Computed values

formula	symmetry	system	method	remark	result	observed
MgMn2Rh4Hg2H	I4/mmm	-	r2SCAN	the magnetic order is undecided	maximum on-site magnetic moment 3.79 μ_B; saturation magnetisation μ_0M_s 0.00 T; magnitude of the spin polarisation P at the Fermi energy 0.00 %; magnetic energy difference ΔE = E_other − EFM (lowest-energy other order) -3.8 meV per magnetic atom	-
(001)-oriented YHfTaO6 surface	P2_1/c, #14	against: SiC	band alignment (HSE06, as a correction to r2SCAN)	about 0.5 eV more on a face of like energy	HSE06 electron injection barrier from cubic SiC 1.81 eV	-
realgar (As4S4)	P2_1/c, #14	-	HSE06	-	theoretical smallest valence-to-conduction band separation at the same k-point 2.68 eV	-
Mg6NiFeO8	I4/mmm, #139	neutral nickel vacancy, Ni-rich	r2SCAN+U	-	formation energy E_f 0.5 eV	-
YPaO4	C2/m, #12	-	HSEsol	-	theoretical E_gap 4.5 eV	-
Sr3GeO	Pnma, #62	-	r2SCAN+rVV10	-	formation energy -1.6 eV per atom	-
(10-10)-oriented HgZr4N3 surface	P6_3/mmc, #194	-	r2SCAN	-	surface energy per unit area 1.7 J/m²	-
(10-15)-oriented Ho3Er3Ta4B20 surface	P6/mmm, #191	-	LDA	-	surface energy per unit area 3.4 J/m²	-
Zr3Mo2Ga3B	P6_3/mcm, #193	-	PBEsol	-	modulus of rigidity (G) 102 GPa; Young's modulus of elasticity 254 GPa	-
ordered Sn0.5Ge0.5Se	Pmc2_1, #26	-	vdW-DF3-opt2	-	density 5.77 g/cm3; E_compound − E_competing phases 9 meV per atom	-
Ti3S4	P6_3/m, #176	-	r2SCAN	-	density 3.41 g/cm3; E_compound − E_competing phases -19 meV per atom; atomization energy per atom 5.34 eV per atom; density of states at the Fermi level 0.27 per eV per atom	Ti3S4 (phase not stated): density = 3.75 g/cm³
Hg2(HF)(OH)2F2	P2_1, #4	-	HSE06	-	theoretical E_gap 3.0 eV	-
KV2O5	Pmmn, #59	-	PBEsol	-	bulk modulus K 44 GPa	-
CoHPO3·H2O	P1, #1	-	r2SCAN+U+rVV10	-	density 2.50 g/cm3; E_compound − E_competing phases 71 meV per atom	-
Cd6SnSe8	F-43m, #216	-	r2SCAN+rVV10	-	modulus of rigidity (G) 13 GPa; Young's modulus of elasticity 36 GPa	-
CoPd	Cmcm	(001) surface	RPBE	-	surface energy per unit area 1.5 J/m²	-
Ba5Hg3O	P4/nmm, #129	-	r2SCAN+rVV10	-	density 7.12 g/cm3; E_compound − E_competing phases 33 meV per atom; atomization energy per atom 2.81 eV per atom; density of states at the Fermi level 0.57 per eV per atom	-
RbIn8As7Te2	P-4m2, #115	-	r2SCAN	-	volume 31 Å^3/atom	-
PbCu16Cd8Si8Te7S24	Cm, #8	-	r2SCANh	-	theoretical E_gap 1.3 eV	-
Au4Cd2In	I4/mmm, #139	-	r2SCAN	-	volume 19 Å^3/atom	-
SrMg2Ge2	I4/mmm	pair: Ge Mg	PET-MAD, in a cluster expansion on structures that the potential relaxed and DFT didn't	-	anti-site defect concentration at T = 1000 K (MLIP-trained CE) 0.0 %; ordering energy from an MLIP-based cluster expansion 305 meV per atom	-
NiTiF8	C2, #5	-	HSE06	-	theoretical E_gap 3.4 eV	-
AlZr2SiSe2	P-4m2, #115	-	r2SCAN	-	density 5.72 g/cm3; E_compound − E_competing phases 39 meV per atom; atomization energy per atom 5.24 eV per atom; density of states at the Fermi level 0.18 per eV per atom	-
Tl2Cd13Te16	P-4m2	-	r2SCAN+rVV10	-	bulk modulus K 37 GPa	-
Lu2Si2O7	C2/m	-	HSE06	-	theoretical smallest valence-to-conduction band separation at the same k-point 6.54 eV	optical gap = 7.15 eV (10 K, exciton peak in synchrotron VUV luminescence excitation)
LiSc2Ti2N5	C2, #5	-	HSE06	-	total magnetic moment per atom 0.0 μ_B/atom	-
SrCu2SiS4	P3_121, #152	-	r2SCAN	-	volume 20 Å^3/atom	-
NaTi5O4	R-3m, #166	-	r2SCAN+rVV10	-	density 4.73 g/cm3; E_compound − E_competing phases 74 meV per atom; atomization energy per atom 5.97 eV per atom; density of states at the Fermi level 0.39 per eV per atom	-
A15 Ta3Si	-	neutral tantalum vacancy	r2SCAN	-	change in net magnetic moment per vacancy 0.00 μ_B	-
NiPd5	P4/nmm, #129	-	r2SCAN	-	volume 14 Å^3/atom	-
HgCd2F6	P-3m1, #164	-	r2SCAN+rVV10	-	formation energy -2.2 eV per atom	-
Pb2Sc5Zr2N6	P6_3/mmc, #194	-	r2SCAN+rVV10	-	formation energy -1.8 eV per atom	-